Formula & Space group & Case & Method & Remark & Result & expt. \\
\hline
intermetallic Ti$_4$Zn & I4/mmm, tetragonal & +1.2% equibiaxial strain in (100) & HSE06 & - & density of states within about 0.2 eV of the Fermi level 0.770 states/eV per atom; energy relative to the unstrained cell 3.845 meV/atom; mean in-plane stress, positive in tension 2.926 GPa & - \\
ordered Cs$_{0.5}$K$_{0.25}$Rb$_{0.25}$CaSb & I4mm, tetragonal & - & r2SCAN+D4 & - & mean electronic relative permittivity 5.507; long-wavelength refractive index (mean over directions) 2.347 & - \\
Cd2Zn4TeSSe4 & P1 & - & PBEsol & doubtful & static dielectric constant 11.0 & - \\
Cd2MgS2Te & I-4m2 & - & r2SCAN & - & volume 27.3 Å³ per atom & - \\
B2 RuAl & Pm-3m & -1.5% uniaxial strain along [111] & HSE06 & - & calculated band gap 0.00 eV & unstrained RuAl (Pm-3m): band gap = 0 eV (metallic, no gap) \\
SiGe3 & R3m & -1.5% biaxial strain in the (0001) plane & r2SCAN & - & volume 21.5 Å³ per atom & - \\
chalcopyrite ZnSiAs$_2$ & - & 1.5 GPa & PBEsol & - & change in volume -1.879 % & - \\
HfZrSn2Se8 & I-4m2 & - & MACE-MPA-0 (machine-learned potential) & - & volume 28.4 Å³ per atom & - \\
Na2HgSe2 & I4/mmm & +1.6% biaxial strain in the (001) plane, other dimensions held & MN15 & - & calculated smallest direct gap 3.645 eV & - \\
LaGaSe$_2$ (lanthanum gallium selenide) & P2$_1$, monoclinic & (001)-plane biaxial strain: +3%, cell clamped out of plane & MACE-MPA-0 (machine-learned potential) & - & energy relative to the unstrained cell 16.99 meV/atom; mean in-plane stress, positive in tension 3.288 GPa & - \\
Cd$_3$Hg$_2$Zn$_2$Te$_7$ (cadmium mercury zinc telluride) & R3m, rhombohedral & - & PBEsol & without LO-TO splitting & highest zone-center phonon 184 cm⁻¹ & - \\
YAuNiGe$_2$ (yttrium gold nickel germanide) & I$\bar{4}$m2, tetragonal & in the YCuNiGe$_2$ lattice & r2SCAN & - & phonon-limited resistivity at 300 K 16.2 μΩ cm & - \\